DFT results

* LuIn₂Al (P4/mmm, tetragonal): PET-OMAD-S (machine-learned potential) (remark: without LO-TO splitting) maximum zone-center phonon frequency (no LO-TO splitting) 208 1/cm
* 1T-niobium(IV) telluride (P-3m1, trigonal), at 2 GPa: HSE06+D3(BJ) (remark: without LO-TO splitting) maximum zone-center phonon frequency (no LO-TO splitting) 288 1/cm [experimental value: NbTe2 (monoclinic distorted 1T, C2/m) at ambient pressure: highest zone-centre phonon 254.1 cm⁻¹ (Raman spectroscopy)]
* Ni2In-type Zr₂Al: rev-vdW-DF2 (remark: without LO-TO splitting) maximum zone-center phonon frequency (no LO-TO splitting) 297 1/cm
* BaAg₂SnS₄ (I222, orthorhombic), -3.6% strain applied along the [010] axis: MACE-MPA-0 (machine-learned potential) (remark: without LO-TO splitting) maximum zone-center phonon frequency (no LO-TO splitting) 325 1/cm
* ordered Ga₀.₂₅Al₀.₇₅As₀.₇₅Sb₀.₂₅ (Cm, monoclinic), (100) in-plane biaxial strain of -1.5%: SevenNet-l3i5 (machine-learned potential) (remark: without LO-TO splitting) maximum zone-center phonon frequency (no LO-TO splitting) 339 1/cm
* CaGe₄O₉ (C2, monoclinic): r²SCAN (remark: without LO-TO splitting) maximum zone-center phonon frequency (no LO-TO splitting) 904 1/cm
* BeHg2ZnTe4 (R3m), +2.4% biaxial strain in the (10-10) plane, other dimensions held: MACE-MPA-0 (machine-learned potential) (remark: without LO-TO splitting) maximum zone-center phonon frequency (no LO-TO splitting) 438 1/cm
* NaIn₃P₂Te₂ (P-4m2, tetragonal), -3% (001) biaxial strain, out-of-plane dimension fixed: HISS (remark: without LO-TO splitting) maximum zone-center phonon frequency (no LO-TO splitting) 352 1/cm
* InSe (C2/m): r2SCAN+D3(BJ) (remark: without LO-TO splitting) maximum zone-center phonon frequency (no LO-TO splitting) 233 1/cm [experimental value: InSe (gamma (layered), R3m): highest zone-centre phonon 227 cm⁻¹ (Raman)]
* LiHfRhPb (F-43m, cubic): GGA-PBEsol (remark: without LO-TO splitting) maximum zone-center phonon frequency (no LO-TO splitting) 371 1/cm
* ordered Al₀.₅In₀.₅Se (Cm, monoclinic): r²SCAN (remark: without LO-TO splitting) maximum zone-center phonon frequency (no LO-TO splitting) 344 1/cm
* CsSbCl6 (R-3), +2.4% biaxial strain in the (0001) plane: GGA-PBEsol (remark: without LO-TO splitting) maximum zone-center phonon frequency (no LO-TO splitting) 318 1/cm
* chalcopyrite cadmium germanium diarsenide, -3% strain applied along the [110] axis: MACE-MPA-0+D3(BJ) (machine-learned potential) (remark: without LO-TO splitting) maximum zone-center phonon frequency (no LO-TO splitting) 253 1/cm [experimental value: unstrained CdGeAs2 (I-42d): highest zone-centre phonon 273.7 cm⁻¹ (room-temperature micro-Raman)]
* CaCd₅As₄ (P-3m1, trigonal): GGA-PBEsol (remark: without LO-TO splitting) maximum zone-center phonon frequency (no LO-TO splitting) 190 1/cm
* Ga₄SnSb₂Te (I-42m, tetragonal), at 8 GPa: r²SCAN (remark: without LO-TO splitting) maximum zone-center phonon frequency (no LO-TO splitting) 271 1/cm
* FrRb2Ag3P2 (R-3m): r²SCAN (remark: without LO-TO splitting) maximum zone-center phonon frequency (no LO-TO splitting) 302 1/cm
* ordered Hg₀.₂₅Zn₀.₇₅Se (Amm2, orthorhombic): r²SCAN (remark: without LO-TO splitting) maximum zone-center phonon frequency (no LO-TO splitting) 215 1/cm
* BaMgO₂ (P3₁21, trigonal): vdW-DF3-opt1 (remark: without LO-TO splitting) maximum zone-center phonon frequency (no LO-TO splitting) 633 1/cm
* Nb₃SeS₅ (R3, rhombohedral): GFN1-xTB (tight binding) (remark: doubtful: it relaxed to a cell whose proportions differ from the given one's by over 8%; without LO-TO splitting) maximum zone-center phonon frequency (no LO-TO splitting) 350 1/cm
* ordered In₀.₅Al₀.₅P (P-4m2, tetragonal), at 2 GPa: GFN1-xTB (tight binding) (remark: without LO-TO splitting) maximum zone-center phonon frequency (no LO-TO splitting) 392 1/cm
* Te (tellurium) (P3₁21, trigonal), +1% strain applied along the [0001] axis: PBEsol+D3 (remark: doubtful: it relaxed to a cell whose proportions differ from the given one's by over 8%; without LO-TO splitting) maximum zone-center phonon frequency (no LO-TO splitting) 126 1/cm [experimental value: unstrained Te (P3221): highest zone-centre phonon 141 cm⁻¹ (Raman at room temperature)]
* C₃S₂ (tricarbon disulfide) (Cmce, orthorhombic), at 2 GPa: LDA (remark: without LO-TO splitting) maximum zone-center phonon frequency (no LO-TO splitting) 2165 1/cm
* LiBiS₂ (R-3m, rhombohedral): GGA-PBEsol (remark: without LO-TO splitting) maximum zone-center phonon frequency (no LO-TO splitting) 572 1/cm
* MgSiP₂ (magnesium silicon diphosphide) (Pna2₁, orthorhombic): HSE (remark: without LO-TO splitting) maximum zone-center phonon frequency (no LO-TO splitting) 508 1/cm
* alpha-germanium(II) selenide (Pnma, orthorhombic): rVV10 (remark: without LO-TO splitting) maximum zone-center phonon frequency (no LO-TO splitting) 209 1/cm [experimental value: GeSe (gamma, hexagonal layered, P63mc): highest zone-centre phonon 269 cm⁻¹ (Raman spectroscopy)]
* Rb3NbO4 (I4/mmm): optB88-vdW (remark: without LO-TO splitting) maximum zone-center phonon frequency (no LO-TO splitting) 754 1/cm
* LaLiSTe (R-3m, rhombohedral), (10-10) in-plane biaxial strain of +1.5%: SevenNet-0 (machine-learned potential) (remark: without LO-TO splitting) maximum zone-center phonon frequency (no LO-TO splitting) 267 1/cm
* K₂AgAuTe₂ (P-6m2, hexagonal): r²SCAN (remark: without LO-TO splitting) maximum zone-center phonon frequency (no LO-TO splitting) 145 1/cm
* ordered ZrS₀.₅Se₁.₅ (P-3m1, trigonal): GFN1-xTB (tight binding) (remark: doubtful: it relaxed to a cell whose proportions differ from the given one's by over 8%; without LO-TO splitting) maximum zone-center phonon frequency (no LO-TO splitting) 273 1/cm
* ZnHg₂SSe₂ (Cmc2₁, orthorhombic): r²SCAN (remark: without LO-TO splitting) maximum zone-center phonon frequency (no LO-TO splitting) 301 1/cm
* MgAlPSe (R3m): GGA-PBEsol (remark: without LO-TO splitting) maximum zone-center phonon frequency (no LO-TO splitting) 407 1/cm
* Zr3InN (Pm-3m): GGA-PBEsol (remark: without LO-TO splitting) maximum zone-center phonon frequency (no LO-TO splitting) 519 1/cm